Q: What does r²SCAN, of the electrons alone, at long wavelengths give for V$_{2}$O$_{5}$ (vanadium(V) oxide) in C2, monoclinic?
A: The index of refraction (n) is 2.657 and the birefringence Δn is 0.056.
Experimentally, V2O5 (Pmmn) has a refractive index of 2.42.

Task: estimate the r²SCAN+rVV10 result for Si2HI in P3m1.
Answer: mean in-plane effective mass of electrons m$_{e}$* 0.23 m₀

Q: What does HSE give for InPS$_{4}$ in I$\bar{4}$, tetragonal?
A: The computed band gap is 3.6 eV.
As measured, it has a band gap of 3.44 eV.

Q: What does r²SCAN give for NiAs-type IrSb?
A: The E$_{coh}$ per atom is 5.06 eV atom⁻¹ and the electronic density of states at the Fermi level N(E$_{F}$) is 0.449 per eV per atom.

Q: What does HSE give for NaBeF$_{3}$ (sodium trifluoroberyllate) in P2$_{1}$2$_{1}$2$_{1}$, orthorhombic?
A: The computed min. direct gap is 9.69 eV.

Q: What does GGA-PBEsol give for the potassium sodium silver chloride KNa$_{2}$Ag$_{2}$Cl$_{5}$ in I4/mmm, tetragonal?
A: The mean atomic volume is 23 Å3/atom.

Q: What does PBEsol with the coupling to phonons give for the beryllium scandium bromide BeScBr in P$\bar{3}$m1, trigonal?
A: The Sommerfeld coefficient is 6.96 mJ/(mol K²).

Task: estimate the HSE result for LiNbO3-type ZnSnO3 in R3c.
Answer: assured m*$_{DOS}$,h (HSE06) 7.97 m₀

Q: What does isotropic Eliashberg theory in PBEsol give for the zirconium titanium nitride ZrTiN in Imma, orthorhombic?
A: The isotropic Migdal–Eliashberg critical temperature is 0.0 K.

Q: What does r²SCAN give for LiAg(SO4)2 in P21/c?
A: The crystallographic density D$_{x}$ is 3.42 g/cm^3, the E$_{compound}$ − E$_{competing}$ phases is 44 meV per atom and the E$_{coh}$ per atom is 4.03 eV atom⁻¹.

Task: estimate the r²SCAN+D4 result for Ga$_{3}$AsO$_{6}$ in P$\bar{3}$, trigonal.
Answer: min ω$_{opt}$(Γ) 74 cm^-1, maximum zone-center phonon frequency with LO-TO splitting 785 cm^-1 and smallest principal static dielectric constant 7.75

Q: What does r²SCAN give for NaReO$_{4}$ (sodium perrhenate) in I$\bar{4}$2m, tetragonal?
A: The crystallographic density D$_{x}$ is 5.03 g/cm^3 and the E$_{compound}$ − E$_{competing}$ phases is 49 meV per atom.
As measured, NaReO4 (I41/a) has a density of 5.39 g/cm³ (298 K).